With DFT (r2SCAN), we obtain for RbHgF3 (Pm-3m) (+1% biaxial strain parallel to (001)) a computed band gap of 1.0 eV. Experiment gives LaNbO4 (monoclinic fergusonite, C2/c) a band gap of 4.35 eV (powder, UV-vis diffuse reflectance). Calculations on LaNbO4 (I41/a) with hybrid DFT (HSE06) yield a computed band gap of 5.7 eV. Calculations on AuSbW2O8 (P2) with DFT-PBEsol (remark: doubtful) yield a computed band gap of 1.2 eV. With LAK, we obtain for HfZrGe2O8 (P-4m2) a computed band gap of 3.9 eV. Calculations on B4N3P (P-43m) with PBE0 yield a computed band gap of 3.7 eV. With PBE+D4, we obtain for Cs2Na2Sb2O5 (Cm) (-1% biaxial strain parallel to (010)) a computed band gap of 2.7 eV. Measurements on GeTe (R3m) find an optical gap of 0.8 eV (crystalline, approximate absorption edge, probably Burstein-shifted above the true gap). With DFT-PBE, we obtain for cubic GeTe (Fm-3m) a computed band gap of 0.4 eV. Calculations on ordered Ta0.5Nb0.5C (R-3m) (+2.4% biaxial strain parallel to (0001)) with DFT-PBE yield a computed band gap of 0.0 eV. Calculations on PdNiGe (Pmn21) with DFT-PBEsol yield a computed band gap of 0.0 eV. With WC, we obtain for TiHfCN (P4/mmm) (+1.5% biaxial strain parallel to (001)) a computed band gap of 0.0 eV. With DFT (LDA), we obtain for VSnSe2S2 (P3m1) a computed band gap of 0.0 eV. Calculations on SrZrO3 (Cmcm) with DFT-PBEsol yield a computed band gap of 3.5 eV. Measurements on BaTiO3 (tetragonal, P4mm) at ambient pressure find a band gap of 3.2 eV. Calculations on rhombohedral BaTiO3 (R3m) (at 15 GPa) with GW (G0W0@LDA) yield a computed band gap of 3.3 eV. In the lab, unstrained Ca3Cu2O4Cl2 (I4/mmm) shows a band gap of 1.4 eV (single crystal, 77 K, scanning tunnelling spectroscopy). Calculations on Ca3Cu2O4Cl2 (I4/mmm) (-0.5% biaxial strain parallel to (001)) with DFT-PBEsol yield a computed band gap of 0.0 eV. With GW (G0W0@PBE), we obtain for cubic perovskite RbZnF3 (Pm-3m) (+1.5% biaxial strain in the (111) plane) a computed band gap of 6.7 eV. With PW91, we obtain for lanarkite (Pb2SO5) (+2% biaxial strain parallel to (001)) a computed band gap of 3.1 eV. With DFT (LDA), we obtain for InSbSe2Te (R3m) a computed band gap of 0.2 eV. Measurements on unstrained CsPbBr2Cl (alloy, Pnma) find a band gap of 2.59 eV. With GW (G0W0@PBE), we obtain for CsPbBr2Cl (P4/mmm) (+2% biaxial strain parallel to (110)) a computed band gap of 2.4 eV. When unstrained YB2 (P6/mmm) is measured, the band gap is 0 eV (metallic, no gap). Calculations on AlB2-type YB2 (+1% biaxial strain parallel to (0001)) with DFT (r2SCAN) yield a computed band gap of 0.0 eV. Calculations on Ba2HfPbO6 (P4/mmm) with GW (G0W0@PBE) yield a computed band gap of 1.1 eV. Experimentally, MgTiO3 (R-3) has a band gap of 3.7 eV (298 K). Calculations on MgTiO3 (P4mm) with HSE06+D3(BJ) yield a computed band gap of 4.8 eV. When unstrained InF3 (R-3c) is measured, the band gap is 8.2 eV. With HSE06@PBE, we obtain for InF3 (Pm-3m) (-3% (110) biaxial strain, out-of-plane dimension fixed) a computed band gap of 6.1 eV. With hybrid DFT (HSE06), we obtain for HfSnTe2Se2 (C2) (uniaxial strain ∥ [100]: -0.75%) a computed band gap of 1.0 eV. Calculations on ordered InTe0.75S0.25 (Cmmm) (+1.6% biaxial strain parallel to (001)) with HSE06@PBE yield a computed band gap of 0.6 eV. As measured, unstrained SnO2 (P42/mnm) has a band gap of 3.5 eV (approximate). Calculations on rutile SnO2 (P42/mnm) (+2.4% shear strain between [001] and [100]) with DFT (LDA) yield a computed band gap of 1.1 eV. With HSEsol, we obtain for GeBi3SbSe7 (P3m1) (remark: doubtful: the step to a band edge, which was taken from another method's bands, may not hold here) a computed band gap of 0.4 eV. Calculations on ZrWAg2S4 (P3m1) (external pressure of 0.5 GPa) with hybrid DFT (HSE06) yield a computed band gap of 0.0 eV. With DFT (LDA), we obtain for InGa2P3 (P3m1) (in the InGa2As3 lattice) a computed band gap of 0.2 eV. With DFT-PBEsol, we obtain for BiSbO4 (Cmmm) (+1.6% (001) biaxial strain, out-of-plane dimension fixed) a computed band gap of 0.8 eV. Calculations on Mo7Rh3 (P3m1) with DFT-PBEsol yield a computed band gap of 0.0 eV. Calculations on Li3Ga3NbO8 (R-3m) with DFT (r2SCAN) yield a computed band gap of 0.0 eV. With TPSS, we obtain for ordered Hf0.4Zr0.6O2 (R-3m) (external pressure of 6 GPa) a computed band gap of 3.6 eV.